Benchmark for NaCl-type BaSe

Static dielectric constant. Calculations give 11.5 with HSE06+D3, 11.4 with r2SCAN0, 13.48 with LDA, 14.8 with GAM, 12.4 with PBE0, 11.9 with r2SCANh, 14.9 with BLYP, 13.72 with PBEsol, 12.5 with HSE06, 12.2 with HSEsol, 14.33 with AM05, 14.23 with PBE, 13.1 with B3LYP and 12.3 with r²SCAN. Measurements give 10.7.

Cohesive energy. Calculations give 4.65 eV/atom with diffusion Monte Carlo on cohesion (with LDA's fixed nodes), 4.86 eV/atom with r2SCAN+rVV10, 4.63 eV/atom with AFQMC on cohesion (with the RPA's size correction), 4.67 eV/atom with r²SCAN, 4.46 eV/atom with the RPA on formation and cohesion (on r2SCAN's orbitals) and 4.34 eV/atom with PBE. In the lab it is 800 kJ/mol, or 4.15 eV per atom (heats of formation).

Highest zone-center phonon (calculated without LO-TO splitting). Calculations give 108 cm⁻¹ with r2SCANh, 111.7 cm⁻¹ with LDA, 99.94 cm⁻¹ with PBE, 109 cm⁻¹ with PET-MAD, harmonic, on a structure that the potential relaxed and DFT didn't, 107.7 cm⁻¹ with PBEsol, 105 cm⁻¹ with PBE0, 108 cm⁻¹ with rVV10, 98 cm⁻¹ with B3LYP, 105 cm⁻¹ with HSE06, 98.72 cm⁻¹ with PET-OMat-S (machine-learned potential), 106.9 cm⁻¹ with r²SCAN, 105.6 cm⁻¹ with MACE-MPA-0 (machine-learned potential), 93.1 cm⁻¹ with revPBE and 101 cm⁻¹ with AM05. Measurements give 100 cm⁻¹ (infrared reflection TO mode).